## CCl3F3Ge (C2/m)
LDA results
remark: doubtful: it includes the strain energy of another functional's geometry
formation energy: -1.37 eV/atom

## Ca2CoNi3 (C2/m)
PBEsol results
magnetic moment: 0.00 Bohr magnetons per atom

## LaAu2Li2 (I4/mmm), +0.8% biaxial strain in the (001) plane
r2SCAN results
unit cell dimension a: 4.045 Å
length of lattice vector c: 13.05 Å
density ρ: 8.505 g cm⁻³
mean distance to the closest neighbouring atom: 2.814 Å
minimum first-shell distance around Li: 2.716 Å
maximum distance from Li to its first-shell neighbors: 2.861 Å

## CrPS3 (C2/m), lattice parameters set to CrPSe3 values
r2SCAN results
magnetic moment: 0.43 Bohr magnetons per atom

## BiAsSe (Pnma)
r2SCAN results
volume per atom: 27.5 Å3/atom

## Na3InCl6 (R3)
PBEsol results
formation energy: -1.57 eV/atom

## Sr3Ge2O7 (I4/mmm)
r2SCAN results
volume per atom: 12.2 Å3/atom

## LuGaF6 (R-3)
r2SCAN results
electron effective mass: 0.55 m_0

## KAu2P (I-42d)
r2SCAN results
unit cell dimension a: 5.795 Å
length of lattice vector c: 14.57 Å
density ρ: 6.300 g cm⁻³
mean distance to the closest neighbouring atom: 2.645 Å
minimum first-shell distance around K: 3.579 Å
maximum distance from K to its first-shell neighbors: 4.097 Å

## TiCoSi (Pnma)
PBEsol results
power reflection coefficient at 589 nm: 56.72 %
589 nm refractive index: 3.616
193 nm refractive index: 1.742
extinction coefficient κ (λ = 193 nm): 1.823

## MnReIr8 (P4/m), parallel (FM) spin order
r2SCAN results
magnetic moment: 0.34 Bohr magnetons per atom

## MnIrCoSn (F-43m)
HSE12s results
volume per atom: 15.4 Å3/atom

## Ti2Rh2GaAl (P-6m2)
PBEsol results
c33: 303.8 GPa
c44: 31.13 GPa
Poisson's ratio ν_H in the Hill approximation: 0.354
polycrystalline longitudinal sound velocity: 5.761 km s⁻¹
transverse wave speed c_T in a polycrystalline solid: 2.742 km s⁻¹
Debye temperature from elastic wave velocities: 378.0 K

## Ti2W5 (Fmmm), ε_biax = -0.75% in the (001) plane
r2SCAN results
DOS within ~0.2 eV of E_F: 0.843 states/eV per atom
strain energy: 2.826 meV atom⁻¹
mean in-plane stress σ_∥ (positive = tensile): -3.504 GPa

## La4BiTe3 (Cmmm)
PET-MAD-S 1.6 (machine-learned potential) results
compression modulus: 53 GPa

## VW3Se8 (Pmm2), ε_biax = -0.5% in the (010) plane
TASK results
DOS within ~0.4 eV of E_F: 0.254 states/eV per atom

## K2AgLaCl6 (Fm-3m)
HSE06@PBE results
calculated E_gap: 4.61 eV

## alpha-GeSe, uniaxial [010] strain of +1.5%
rev-vdW-DF2 results
volume per atom: 23.6 Å3/atom
experiment: unstrained GeSe (Pnma): volume 22.57 Å³/atom (diffraction)

## ScPt6Ag (P4/mmm), +1.6% biaxial strain in the (001) plane
HSE06 results
volume per atom: 15.8 Å3/atom

## CsYHgSe3 (Cmcm), +1.5% uniaxial strain along [010], other dimensions held
TASK results
remark: doubtful
hole effective mass (harmonic mean over directions): 0.596 m_0

## RuIrNi4Al2C (P4/mmm), +3.6% uniaxial strain along [110]
SevenNet-0 (machine-learned potential) results
strain energy: 7.458 meV atom⁻¹
uniaxial stress σ (positive in tension): 5.404 GPa

## BaPbCo2O6 (P-6m2), FM ordering
PBEsol results
DOS within ~0.2 eV of E_F: 0.522 states/eV per atom
degree of spin polarisation around E_F: -96.86 %
largest atomic spin magnetic moment: 0.758 Bohr magnetons

## SrAg3 (R-3m)
r2SCAN results
DOS within ~0.2 eV of E_F: 0.346 states/eV per atom
average electron speed at the Fermi level: 8.523 10⁵ m/s

## BaSrLaNbO6 (Cm)
HSE06 results
energy at which optical absorption first reaches 10 per micrometre: 5.509 eV
power reflection coefficient at 589 nm: 11.53 %
589 nm refractive index: 2.028
extinction coefficient κ (λ = 589 nm): 0.000
193 nm refractive index: 2.554
extinction coefficient κ (λ = 193 nm): 1.191